RhHg2 (P4/mmm): calculated and measured properties

Volume. Calculations give 20.86 Å³/atom with r2SCAN+rVV10, 21.24 Å³/atom with DFT (r2SCAN), 21.96 Å³/atom with DFT (PBE) and 21.41 Å³/atom with rev-vdW-DF2. In the lab it is 20.70 Å³/atom (diffraction).

Lattice constant a. Calculations give 4.583 Å with DFT (r2SCAN). Experiment gives 4.551 Å (diffraction).

Formation energy. Calculations give 0.019 eV/atom with rev-vdW-DF2, -0.053 eV/atom with DFT (r2SCAN), -0.049 eV/atom with r2SCAN+rVV10 and -0.017 eV/atom with DFT (PBE). In the lab it is -13.6 kcal/mol, or -0.197 eV/atom (formation enthalpy, vapour pressure).

Lattice constant c. Calculations give 3.033 Å with DFT (r2SCAN). In the lab it is 2.998 Å (diffraction).